Within r²SCAN+D3(BJ), Bi$_3$SbSe$_2$Te$_4$ (space group #160) (uniaxially strained by -0.75% along [1-100]) is found to have a volume of 32.2 Å³ per atom.

Within MACE-MPA-0 (machine-learned potential), LaHf$_2$Al$_4$ (space group #139) is found to have a volume of 20.7 Å³ per atom.

Within PET-MAD-S 1.6 (machine-learned potential), Ta$_3$MoC$_4$ (space group #47) is found to have a volume of 10.9 Å³ per atom.

Ga$_3$TeSe$_2$ (space group #8) (biaxial ε$_∥$ = -0.5%, (001) plane) was studied in HSE06+D3(BJ), where its volume equals 25.2 Å³ per atom.

antiperovskite Ca$_3$SnO (space group #221) was studied in CHGNet 0.3.0 (machine-learned potential), where its volume equals 23.0 Å³ per atom. When Ca3SnO (Pm-3m) is measured, the volume is 22.59 Å³/atom (diffraction).

VTi$_2$SiC$_4$ (space group #156) was studied in TM (remark: doubtful: the cell isn't fully relaxed), where its volume equals 11.9 Å³ per atom.

Within PET-OMat-S+D3(BJ) (machine-learned potential), 1T-tin diselenide (space group #164) (uniaxially strained by +1.5% along [11-20]) is found to have a volume of 25.3 Å³ per atom. In experiments on unstrained SnSe2 (P-3m1), the volume is 25.73 Å³/atom (diffraction).

Within r2SCAN, Co3Si (space group P63/mmc) (+1% biaxial strain in the (10-10) plane) is found to have a volume of 10.3 Å³ per atom.

Within PET-OMat-S (machine-learned potential), RhPd5 (space group P4/mmm) (-1% biaxial strain in the (100) plane) is found to have a volume of 15.0 Å³ per atom.

Within r2SCAN, Ca2Os2Ge2C (space group C2/m) is found to have a volume of 18.2 Å³ per atom.

Ti$_4$Pt$_4$In$_2$BiSb (space group #82) was studied in B1WC, where its volume equals 19.6 Å³ per atom.

Within r2SCAN, MgCd$_2$Se$_3$ (space group #164) is found to have a volume of 22.2 Å³ per atom.

double perovskite Ba2ScNbO6 (space group Fm-3m) was studied in HSE06, where its volume equals 13.9 Å³ per atom.

Ti$_3$RuRh$_2$ (space group #123) was studied in HSEsol, where its volume equals 14.1 Å³ per atom.

Within HSE06, rutile hafnium oxide is found to have a volume of 12.4 Å³ per atom. When HfO2 (P21/c) is measured, the volume is 11.53 Å³/atom (diffraction).

indium tantalate (space group #65) was studied in revTPSS, where its volume equals 12.6 Å³ per atom. As measured, InTaO4 (P2/c) has a volume of 11.98 Å³/atom (diffraction).

Within PBEsol, MgLu$_2$SiO$_6$ (space group #148) is found to have a volume of 10.1 Å³ per atom.

GaBAs$_2$ (space group #160) was studied in r2SCAN, where its volume equals 18.1 Å³ per atom.

FeCu$_2$Ga$_4$ (space group #139) was studied in r2SCAN, where its volume equals 13.8 Å³ per atom.

Within optB86b-vdW, YPd$_2$Al (space group #194) (under an applied pressure of 6 GPa) is found to have a volume of 17.7 Å³ per atom.

ordered Cs$_{1.5}$Rb$_{0.5}$LiP (space group #6) was studied in PBEsol, where its volume equals 33.0 Å³ per atom.

K$_2$Na$_2$ThS$_4$ (space group #12) was studied in r2SCAN, where its volume equals 30.1 Å³ per atom.

Within PET-OMat-S (machine-learned potential), V$_2$MnRu$_3$ (space group #123) (remark: not the ground state) is found to have a volume of 13.7 Å³ per atom.

Within r2SCAN, RuPd$_2$NiGe$_2$ (space group #115) (uniaxially strained by +0.5% along [001]) is found to have a volume of 14.4 Å³ per atom.

SrMg2Ag3 (space group P6/mmm) was studied in r2SCAN, where its volume equals 22.8 Å³ per atom.

TiW (space group #38) was studied in r2SCAN, where its volume equals 16.1 Å³ per atom.

orthorhombic AgCNS (biaxial ε$_∥$ = -2%, (001) plane) was studied in PBEsol, where its volume equals 19.4 Å³ per atom. In the lab, unstrained AgCNS (Pnnm) shows a volume of 20.16 Å³/atom (diffraction).

Within MS2, trigonal BaSi2 (space group P-3m1) is found to have a volume of 25.3 Å³ per atom. As measured, BaSi2 (P-3m1) has a volume of 25.20 Å³/atom (diffraction).

CoAu5 (space group Cmmm) was studied in r²SCAN-L (remark: not the ground state), where its volume equals 17.2 Å³ per atom.

YNi$_3$Cu$_2$ (space group #191) (biaxial ε$_∥$ = +0.75%, (0001) plane) was studied in HSE12s+SOC, where its volume equals 14.0 Å³ per atom.

Within r²SCAN+rVV10, AgIn$_2$AsS$_2$ (space group #119) (under an applied pressure of 2 GPa) is found to have a volume of 24.8 Å³ per atom.

CsKNa2S2 (space group P4mm) was studied in PET-OMAD-S+D3(BJ) (machine-learned potential), where its volume equals 25.9 Å³ per atom.